First-principles data

Co2 Ga2 Ge1 (P-3m1) | r2SCAN | c-axis resistivity–mean free path product 15.43 10⁻¹⁶ Ω m²
La2Ag2O5 (C2/m) | r2SCAN | mean density of states in a window of roughly ±0.2 eV centred on EF 0.265 states/eV per atom
ordered Ge0.25Si0.75 (Cmcm) | LDA (VWN) | calculated band-gap energy 0.37 eV
Al2 In1 N5 Sc2 (C2/m) | r2SCAN+D3(BJ)-ATM | orientationally averaged effective hole mass (harmonic average) 0.609 m_0
Ge1 Nb1 Rh1 (F-43m) | PBEsol | volume 17.2 Å³ per atom
rhombohedral LaAlO3 (R-3c), -1.2% uniaxial strain parallel to [1-100] | PBEsol | volume 10.8 Å³ per atom [experimental value: unstrained LaAlO3 (R-3c): volume = 11.05 Å³/atom (diffraction)]
SrPdSb (P-6m2), +3% uniaxial strain along [1-100], other dimensions held | rev-vdW-DF2 (remark: without LO-TO splitting) | highest-frequency Γ mode without LO–TO splitting 171 cm-1
Cs2CaS2 (Ibam), on the lattice of Cs2CaSe2 | r2SCAN | frequency of the lowest Γ-point optical mode (negative values denote imaginary frequencies) 17.56 cm-1 | average high-frequency dielectric constant 3.158 | n_avg (long-wavelength limit, mean over directions) 1.777
H1 Rb1 S1 (Cmcm), (001) in-plane biaxial strain of -1% | RS-DDH | calculated smallest valence-to-conduction band gap at the same k-point 5.654 eV
Cu1 Hg1 Na1 Se4 Sn1 (I-4), (110) in-plane biaxial strain of +1.2% | PBEsol | frequency of the lowest Γ-point optical mode (negative values denote imaginary frequencies) 32.27 cm-1
ordered W0.75Mo0.25Se2 (P-6m2), (0001) in-plane biaxial strain of +1.2% | GFN1-xTB (tight binding) (remark: doubtful: it relaxed to a cell whose proportions differ from the given one's by over 8%) | frequency of the lowest Γ-point optical mode (negative values denote imaginary frequencies) 13.92 cm-1
Ag4 Br5 Na1 (I4/mmm), (001) in-plane biaxial strain of +0.8% | MACE-MPA-0 (machine-learned potential) | frequency of the lowest Γ-point optical mode (negative values denote imaginary frequencies) 19.74 cm-1
Al2 O4 Sr1 (C2) | HSE06 | calculated band-gap energy 5.89 eV [experimental value: Al2 O4 Sr1 (P21): band gap = 6.5 eV]
CuAlS2 (P3m1) | r2SCAN | frequency of the lowest Γ-point optical mode (negative values denote imaginary frequencies) 90.85 cm-1
BeTe (F-43m), +2.25% shear strain between [110] and [001] | r2SCAN | frequency of the lowest Γ-point optical mode (negative values denote imaginary frequencies) 448.2 cm-1 | isotropic average of the lattice thermal conductivity tensor at 300 K 75.61 W/m-K | average lattice thermal conductivity of the isotopically pure crystal at 300 K 147.1 W/m-K
In1 Rb1 S4 Y2 (P-6m2) | WC | orientationally averaged effective hole mass (harmonic average) 0.914 m_0